Simulation summary

Formula	Space group	System	observed	Functional	Remark	Result
ordered RuGe0.25Si0.75	#146	As on the Ge site, 1 in every 4 substituted	-	DFT-LDA	doubtful: it includes the strain energy of another functional's geometry	ΔE_sub 0.58 eV
TaSTe	#160	-	-	DFT-LDA	-	volume per atom 21.7 Å³/atom
WMoS2Te2	#8	-	-	SCAN	-	m_e* 0.55 m_0
InFeO3	P63/mmc	-	-	RPBE	-	density of electronic states g(E) within roughly 0.4 eV on either side of the Fermi level 0.517 states/eV per atom; spin polarization near E_F 0.49 %; max. atomic spin moment m_s 3.559 Bohr magnetons
TaNbS2Te2	#187	-	-	PBE+D3(BJ)	doubtful	density of electronic states g(E) within roughly 0.4 eV on either side of the Fermi level 0.803 states/eV per atom
iron phosphorus trisulfide	-	neutral vacant P site in a sheet, supercell size: 30 atoms	-	DFT (PBEsol)	-	vertical height h between the lowest and highest atoms 2.983 Å; mean outward relaxation of the nearest neighbours around the defect -0.386 Å; greatest distance moved by any host atom 1.030 Å
galena (lead sulfide)	#225	(110)-oriented surface, film 16.7 angstroms in thickness	PbS (Fm-3m): electron affinity 4.6 eV (300 K)	DFT (PBEsol)	-	CBM depth below vacuum 3.75 eV
beta-gallium selenide	#194	2D sheet, 4-layer-thick film	bulk GaSe (P63/mmc): smallest direct gap 1.97 eV (powder, diffuse reflectance)	HSE06@PBE	-	calculated direct gap E_g,dir 1.844 eV